Compound & Space group & Case & Theory & Remark & Result & experimental value \\
\hline
Ca$_2$Sc$_6$O & Fm-3m & - & DFT-r2SCAN & - & formation energy per atom -0.43 eV atom⁻¹ & - \\
KSnClI$_2$ & P2$_1$/m & - & r2SCAN+rVV10 & - & formation energy per atom -1.41 eV atom⁻¹ & - \\
AgTaCl$_6$ & R-3 & at 1 GPa & DFT-r2SCAN & - & theoretical direct gap E$_g$,dir 2.187 eV & - \\
calcite-type CdCO$_3$ & - & at 4.5 GPa & DFT (LDA) & - & theoretical direct gap E$_g$,dir 3.992 eV & - \\
SrPd$_3$Au$_2$ & P6/mmm & - & PET-OMat-S (machine-learned potential) & - & bulk modulus 99 GPa & - \\
D022 TaAl$_3$ & - & +0.75% shear strain between [100] and [001] & DFT-PBEsol & without LO-TO splitting & highest Γ-point phonon frequency 360 cm-1 & - \\
MnMgC$_2$O$_6$ & R-3 & - & DFT-HSE06 & - & theoretical electronic band gap 5.55 eV & - \\
KLi$_2$PS$_4$ & I-42m & on the lattice of KLi2AsS4 & DFT-r2SCAN & - & static ε$_r$ 7.4 & - \\
L21 FeCo$_2$Ge & - & - & DFT-PBEsol & - & magnetic moment per atom 1.35 μB per atom & net moment 1.44 μB/atom \\
B2 ScZn & Pm-3m & - & DFT-PBEsol & - & mean atomic volume 18.0 Å³ per atom & volume 18.80 Å³/atom (diffraction) \\
ScZrNi$_2$ & Amm2 & - & HSEsol+SOC & - & electronic DOS in a window of about ±0.2 eV centered on the Fermi energy 0.515 states/eV per atom; average Fermi velocity 4.092 10⁵ m/s & - \\
NiAgCu$_3$ & R3m & - & PBEsol+DMFT & - & maximum dynamically screened moment of a d shell in the paramagnetic state 0.312 Bohr magnetons; largest unscreened (instantaneous) d-shell local moment 1.008 Bohr magnetons; quasiparticle mass renormalisation 1.767 & - \\
SnCl$_4$ & P-43m & - & HSE06+D3 & doubtful: two programs disagree under rev-vdW-DF2 & mean atomic volume 34.7 Å³ per atom & - \\
NiSiP$_2$ & P-4m2 & - & PET-OMat-S (machine-learned potential) & - & shear modulus (VRH average) 30.38 GPa; polycrystalline Young's modulus (Hill) 83.15 GPa; elastic stiffness constant C$_{11}$ 147.8 GPa; elastic stiffness constant C$_{12}$ 57.60 GPa; elastic stiffness constant C$_{13}$ 99.20 GPa; elastic stiffness constant C$_{33}$ 168.7 GPa & - \\
Ti$_6$Mn$_3$Al$_2$Tl & Cmmm & - & DFT-PBEsol & - & formation energy per atom -0.29 eV atom⁻¹ & - \\
Cu$_2$CdGeSe$_3$Te & Cm & -0.5% uniaxial strain along [010] & DFT-PBEsol & - & mean atomic volume 23.9 Å³ per atom & - \\
Ga8P4As3Sb & P3m1 & on the lattice of In8P4As3Sb & DFT-r2SCAN & - & avg. NN distance r$_{NN}$ 2.582 Å; average nearest-neighbor distance at the 4-coordinate Ga site 2.628 Å & - \\
RaSrBr$_4$ & R-3m & +1% biaxial strain in the (0001) plane & DFT-PBEsol & - & mean atomic volume 36.1 Å³ per atom & - \\
TiW & P4/nmm & - & PET-OMAD-S (machine-learned potential) & - & mean atomic volume 15.9 Å³ per atom & - \\
stannite Cu$_2$HgSiTe$_4$ & I-42m & +3% biaxial strain in the (110) plane & DFT (LDA) & - & mean atomic volume 28.0 Å³ per atom & - \\
Ta$_2$Nb$_3$WC$_4$ & Pm & - & PET-MAD-S 1.6 (machine-learned potential) & - & bulk modulus 241 GPa & - \\
TiNbGe & P-62m & - & DFT (LDA) & doubtful: it includes the strain energy of another functional's geometry & formation energy per atom -0.61 eV atom⁻¹ & - \\
BaPbSe$_3$ & C2/m & - & r2SCAN-L & - & mean atomic volume 34.8 Å³ per atom & - \\
PdNiSi4 & R-3m & - & OFR2 & - & formation energy per atom -0.24 eV atom⁻¹ & - \\